MnNb2O6 [P42/mnm]
functional: r2SCAN+U
maximum on-site magnetic moment: 4.16 μB
spontaneous magnetization: 0.00 T
FM stabilisation energy against the most favourable competing order: -7 meV per magnetic atom

Nb$_{3}$V$_{3}$Sn$_{2}$ [R32, no. 155]
functional: PBE
magnetic moment per atom: 0.0 μ_B/atom

rock-salt lithium bromide [Fm$\bar{3}$m, no. 225]
functional: r2SCAN+U
magnetic moment per atom: 0.0 μ_B/atom

ThFeNi2Pt2 [Cmmm]
functional: r²SCAN
E$_{form}$: -0.7 eV/atom

Sr2BN2(N3) [P4/mmm]
functional: r²SCAN
calculated density: 3.33 g/cm3
energy above the convex hull of competing phases: 102 meV/atom
E$_{coh}$: 4.96 eV/atom

CsAl2F7 [Cmcm], compare: mixture
functional: LDA against the same mixture
energy above the competing phase assemblage in the local-density approximation: 12 meV/atom

K$_{2}$LiCoH$_{6}$ [Fm$\bar{3}$m, no. 225]
functional: r²SCAN
magnetic moment per atom: 0.0 μ_B/atom

BaCoN [P63/mmc]
functional: r²SCAN
calculated density: 4.83 g/cm3
E$_{coh}$: 4.39 eV/atom

Rb$_{2}$YInF$_{6}$ [C2/c, no. 15]
functional: r²SCAN
volume per atom: 21 Å³ per atom

Cs2ZrF6 [P-3m1]
functional: r²SCAN
calculated V(dE_g/dV): -0.16 eV
band gap pressure coefficient: 6.7 meV per GPa
calculated direct-gap volume deformation potential a$_{V}$: -0.32 eV

(HNO$_{3}$)$_{2}$(Cl$_{2}$) [P2$_{1}$/c, no. 14]
functional: r2SCAN+D4
calculated density: 1.93 g/cm3
energy above the convex hull of competing phases: 31 meV/atom

Mg$_{7}$Fe$_{4}$O$_{8}$(OH)$_{10}$ [Cm, no. 8]
functional: r2SCAN+rVV10
remark: the magnetic order is undecided
magnetic moment per atom: 0.1 μ_B/atom

NaCl-type scandium monophosphide
functional: PBE
E$_{form}$: -1.5 eV/atom
lab value: formation enthalpy = -343 kJ/mol (298 K, Knudsen effusion at 1767-2209 K)

SrFe$_{2}$Si$_{2}$ [I4/mmm, no. 139]
functional: r²SCAN
calculated density: 4.77 g/cm3
energy above the convex hull of competing phases: 102 meV/atom
E$_{coh}$: 4.34 eV/atom
electronic density of states at the Fermi level N(E$_{F}$): 0.35 per eV per atom

AcPtGe$_{2}$ [Cmcm, no. 63]
functional: r²SCAN
E$_{form}$: -1.0 eV/atom

SrNi(CN)$_{4}$ [C2/m, no. 12]
functional: r²SCAN
calculated density: 2.35 g/cm3
energy above the convex hull of competing phases: 241 meV/atom
E$_{coh}$: 5.76 eV/atom

TlLuS$_{2}$ [P6$_{3}$/mmc, no. 194]
functional: HSE06
E$_{form}$: -1.6 eV/atom

Sc$_{5}$N$_{3}$S$_{3}$ [Cm, no. 8]
functional: r²SCAN
calculated density: 3.52 g/cm3
energy above the convex hull of competing phases: 148 meV/atom
E$_{coh}$: 5.98 eV/atom

hexagonal potassium germanium fluoride [P6$_{3}$mc, no. 186]
functional: r²SCAN
magnetic moment per atom: 0.0 μ_B/atom

zinc rhodate spinel
functional: r2SCAN+rVV10
calculated density: 7.26 g/cm3
energy above the convex hull of competing phases: -29 meV/atom
E$_{coh}$: 4.71 eV/atom

CuP2O6 [I4122]
functional: PBE
E$_{form}$: -1.7 eV/atom

thoreaulite (SnTa$_{2}$O$_{6}$)
functional: an optimally tuned hybrid with spin-orbit coupling
calculated electronic band gap: 3.8 eV

NaSnAs [P6$_{3}$mc, no. 186]
functional: HSE06
calculated smallest direct gap: 0.85 eV
lab value: smallest direct gap = 0.76 eV (powder, diffuse reflectance)

CsGaO$_{2}$ [C2/c, no. 15]
functional: r²SCAN
calculated density: 4.51 g/cm3
E$_{coh}$: 4.21 eV/atom

perovskite potassium vanadium trifluoride [Pm$\bar{3}$m, no. 221]
functional: r2SCAN linear response
linear-response magnon bandwidth W: 34 meV
Curie-Weiss temperature from linear response: -191 K
linear-response magnon speed: 12.3 km s⁻¹
lab value: Curie-Weiss temperature = -220 K (cubic perovskite, magnetic susceptibility)

Ti$_{3}$Ni$_{3}$BeSi$_{2}$ [P$\bar{6}$2m, no. 189]
functional: the learned potential PET-OMATPES, at its own relaxed structure and not DFT's
mean atomic volume of the MLFF-optimized structure: 12.50 Å³ per atom
formation energy from a machine learning potential at its own optimized geometries: -0.671 eV/atom
machine-learned force field energy above the hull of competing phases at MLFF-optimised geometries: 40 meV/atom

PbRuO$_{3}$ [Imma, no. 74], double counting: following, kelvin: 600
functional: PBEsol+DMFT at 600 K
magnetic-ion contribution to the states at the poorer edge of the DMFT gap (0 if there is no gap or a wide band sets it): 0.0 %

dipotassium tetrafluorozincate (K$_{2}$ZnF$_{4}$) [I4/mmm, no. 139]
functional: PBE
magnetic moment per atom: 0.0 μ_B/atom

trilithium borate (Li$_{3}$BO$_{3}$) [P2/c, no. 13]
functional: r2SCAN+rVV10
calculated density: 2.27 g/cm3
energy above the convex hull of competing phases: 42 meV/atom
E$_{coh}$: 5.22 eV/atom

Sc$_{3}$Ni$_{2}$Si$_{3}$ [Cmcm, no. 63]
functional: PBE
volume per atom: 16 Å³ per atom
lab value: volume = 15.80 Å³/atom (diffraction)

Li$_{4}$YNiSi$_{2}$ [R$\bar{3}$m, no. 166]
functional: PBE
calculated density: 2.97 g/cm3
energy above the convex hull of competing phases: 104 meV/atom
E$_{coh}$: 3.42 eV/atom
electronic density of states at the Fermi level N(E$_{F}$): 0.42 per eV per atom

lithium hexafluoroaurate (LiAuF$_{6}$) [R$\bar{3}$, no. 148]
functional: HSE06
calculated smallest direct gap: 4.30 eV